When chromium tetraboride [#71] is calculated with DFT-r2SCAN, the bulk elastic modulus is 287 GPa. As measured, CrB4 (Pnnm) has a bulk modulus of 232 GPa.
When La₅Zn₄Sn [#123] is calculated with DFT-r2SCAN, the bulk elastic modulus is 50 GPa.